Q: What does SCAN give for Rb2TeBr4I2 (C2/m) (remark: doubtful: it includes the strain energy of another functional's geometry)?
A: The formation energy is -1.2 eV per atom.

Q: What does PET-OMAD-S (machine-learned potential) give for MgCa3Te4 (Pm-3m, #221)?
A: The cell volume per atom is 30 Å^3/atom.

Task: estimate the PBEsol result for AgTlTe (P-6m2, #187).
Answer: cell volume per atom 29 Å^3/atom
Experiment gives AgTlTe (Pnma) a volume of 27.44 Å³/atom (diffraction).

Task: estimate the r2SCAN result for AgAl7 (Cmmm) (on the lattice of CuAl7).
Answer: electron-phonon interaction constant lambda 0.368 and electron mean free path (EMFP) at room temperature 17.06 nm

Q: What does MACE-MPA-0 (machine-learned potential) give for tetragonal scheelite bismuth vanadium tetraoxide (-2% biaxial strain in the (001) plane)?
A: The E_strain is 7.127 meV/atom and the ⟨σ∥⟩ (tension positive) is -4.417 GPa.

Q: What does r2SCAN give for Al4CdP4Se (R3m, #160)?
A: The harmonic mean of the directional hole effective masses is 0.471 m₀.

Q: What does HSE06 give for YLi2RbCl6 (R-3, #148)?
A: The calculated smallest valence-to-conduction band gap at the same k-point is 6.856 eV.

Q: What does HSE06+D3 give for IrOCl (P3m1, #156)?
A: The cell volume per atom is 15 Å^3/atom.